Zn₂TiO₄ (zinc titanium oxide) (P3̄m1) was studied in HSE06, where its formation energy per atom equals -2.09 eV per atom. In experiments on Zn2TiO4 (alloy, Fd-3m), the formation enthalpy is -1652 kJ/mol (298.15 K, critical compilation of thermochemical measurements).

Within r2SCAN+rVV10, Mg2MnHgTe4 (P3m1) (remark: not the ground state) is found to have a formation energy per atom of -0.68 eV per atom.